DFT results

According to r2SCAN0, cubic BaF<sub>2</sub> in Fm-3m has an elastic constant C33 of 97.1 GPa, an elastic constant C44 of 27.6 GPa and an elastic constant C66 of 27.6 GPa. When it is measured, the C44 is 25.7 GPa (single crystal, 298 K).
At the vdW-DF-cx level, MnPd in Pm-3m (remark: in its own antiferromagnetic order) shows a net magnetic moment of 0.0 μB/atom.
At the AM05 level, chalcopyrite CdSnP<sub>2</sub> shows a lattice constant a of 5.894 Å and a lattice constant c of 11.585 Å. In experiments on it, a = 5.9, c = 11.518 Å (chalcopyrite, 298 K).
At the PBE+D3 level, LiCrGe<sub>2</sub>O<sub>6</sub> pyroxene shows a volume of 11 Å³/atom. Experiment gives it a volume of 10.79 Å³/atom (295 K, diffraction).
At the PBE level, tetragonal TlSe shows a lattice constant a of 8.254 Å and a lattice constant c of 7.152 Å. Measurements on it find a = 8.02, c = 7 Å.
At the HSEsol level, body-centered tetragonal NbO<sub>2</sub> in I4<sub>1</sub>/a shows a lattice constant a of 13.620 Å and a lattice constant c of 5.905 Å. In the lab, it shows a = 13.696, c = 5.981 Å (diffraction).
At the HSE06+D3 level, zinc-blende InAs in F-43m (remark: of the electrons alone, at long wavelengths) shows a refractive index of 3.36 and a birefringence of 0.000. In the lab, it shows a refractive index of 3.5 (zincblende, 298 K).
According to rVV10, FePS3 in C2/m (remark: without LO-TO splitting) has a highest zone-center phonon frequency of 533 cm-1. Experimentally, it has a highest zone-centre phonon of 579 cm⁻¹ (single crystal, 295 K, Raman).
According to LAK, marcasite-type OsAs<sub>2</sub> has a lattice constant a of 5.459 Å, a lattice constant b of 6.270 Å and a lattice constant c of 3.082 Å. Experimentally, OsAs2 (Pnnm) has a = 5.406, b = 6.175, c = 2.994 Å (298 K, diffraction, on the paper's own axes).
According to rev-vdW-DF2, monoclinic CsH<sub>2</sub>PO<sub>4</sub> in P2<sub>1</sub>/m has a volume of 14 Å³/atom. As measured, it has a volume of 14.67 Å³/atom (diffraction).
At the RPBE level, FeTe<sub>2</sub>O<sub>5</sub>Br in P2<sub>1</sub>/c (remark: it relaxed far from the starting structure) shows a volume of 27 Å³/atom. Experiment gives it a volume of 16.67 Å³/atom (291 K, diffraction).
According to HSEsol, UAs<sub>2</sub> in P4/nmm has a formation energy of -1.0 eV/atom. Measurements on it find a formation enthalpy of -252 kJ/mol (298 K).
According to B3LYP, gamma-CsPbI<sub>3</sub> in Pnma (r2SCAN+rVV10 optimized structure) has a theoretical band gap of 2.8 eV.
According to r2SCAN+D4, HgCl in I4/mmm (remark: the highest of several in any direction) has a LO phonon at Γ of 279 cm⁻¹.
According to r2SCAN, β-SiC has a TO phonon at Γ of 799 cm⁻¹. Experimentally, it has a zone-centre TO phonon of 794 cm⁻¹ (zincblende, 298 K).
According to OFR2, MoF5 in C2/m has a spin moment of Mo of 0.44 μB.
According to rev-vdW-DF2, spinel FeCr<sub>2</sub>O<sub>4</sub> has a volume of 10 Å³/atom. In the lab, it shows a volume of 10.50 Å³/atom (diffraction).
According to r2SCAN+rVV10, scheelite-type LiGdF<sub>4</sub> has a volume of 12 Å³/atom.
According to HSE06, CaI2 in P-3m1 has a volume of 46 Å³/atom.
At the revTPSS level, H<sub>4</sub>B<sub>2</sub>O<sub>4</sub> in P2<sub>1</sub>/c (remark: it relaxed far from the starting structure) shows a formation energy of -1.3 eV/atom. As measured, H4B2O4 (phase not stated) has a formation enthalpy of -335.6 kcal/mol (single crystal, 298 K, reaction calorimetry).
According to HSE06+D3, chalcopyrite-type ZnGeP<sub>2</sub> has an elastic constant C33 of 142 GPa, an elastic constant C44 of 72.3 GPa and an elastic constant C66 of 70.8 GPa.
According to r2SCAN with spin-orbit coupling, Rh<sub>2</sub>O<sub>3</sub> in R-3c (using the r²SCAN-relaxed structure) has a theoretical band gap of 1.0 eV. In the lab, it shows a band gap of 1.4 eV (I).
At the LAK level, Sr<sub>3</sub>Cu<sub>2</sub>Sc<sub>2</sub>O<sub>5</sub>S<sub>2</sub> in I4/mmm shows a formation energy of -2.6 eV/atom.
At the LDA level, bcc K shows an elastic constant C33 of 5.0 GPa, an elastic constant C44 of 3.2 GPa and an elastic constant C66 of 3.2 GPa. Measurements on it find a C44 of 1.9 GPa (bcc, 298 K).